NO2Tl (space group P31, no. 144) by DFT-PBEsol => volume 18.7 Å³/atom
K4P2Zn (space group R-3m, no. 166) by DFT-PBE => volume 34.9 Å³/atom [expt.: volume = 34.53 Å³/atom (diffraction)]
AsBrF8S (space group P1, no. 1) by r²SCAN+D4 => volume 15.7 Å³/atom
MgFe2CrO6 (space group Ima2) by DFT-r2SCAN => volume 10.6 Å³/atom
FeO5PV (space group C2/c, no. 15) by r²SCAN+U => volume 11.2 Å³/atom
Ni2Sn3Y12 (space group I4/mmm, no. 139) by DFT-r2SCAN => volume 27.8 Å³/atom
Ba2O6ReZr (space group P-6m2, no. 187) by DFT-r2SCAN => volume 14.8 Å³/atom
hexagonal antiperovskite Ba3NSb by DFT-PBE => volume 33.7 Å³/atom
Cl6Hf2Mn (space group P-3m1, no. 164) by r²SCAN+U => volume 22.3 Å³/atom
BiCdTe3Tl (space group R3m, no. 160) by r²SCAN+rVV10 => volume 35.1 Å³/atom
Ni2Te (space group Cmcm) by r²SCAN+rVV10 => volume 17.4 Å³/atom
LiRh3Pb2 (space group P6/mmm) by DFT-r2SCAN => volume 20.1 Å³/atom
Nb2PdS5 (space group C2/m, no. 12) by DFT-PBE => volume 19.5 Å³/atom
Sb3SiU4Zr (space group P-6c2, no. 188) by DFT-PBE => volume 23.9 Å³/atom
LiSrBi (space group Pnma) by DFT-r2SCAN => volume 29.0 Å³/atom
B2ErIr3 (space group P6/mmm, no. 191) by DFT-PBE => volume 13.5 Å³/atom [expt.: B2ErIr3 (C2/m): volume = 13.11 Å³/atom (diffraction)]
C16Th3 (space group C2, no. 5), nonmagnetic calculation by r²SCAN+rVV10 => volume 11.5 Å³/atom
KO6OsU (space group F-43m, no. 216) by r²SCAN+U => volume 14.5 Å³/atom
V2Re3B3 (space group I4cm) by DFT-r2SCAN => volume 10.8 Å³/atom
CsLuS2 (space group P63/mmc, no. 194) by DFT-PBE => volume 28.2 Å³/atom
FeLa2N3 (space group Immm, no. 71) by DFT-r2SCAN => volume 14.9 Å³/atom
As4Au7Cs5 (space group P-3m1, no. 164) by DFT-r2SCAN => volume 35.2 Å³/atom
BaSiZn (space group I41md, no. 109) by DFT-PBE => volume 26.8 Å³/atom [expt.: BaSiZn (P63/mmc): volume = 26.90 Å³/atom (diffraction)]
O4PtTi (space group Imma, no. 74) by DFT-HSE06 => volume 12.8 Å³/atom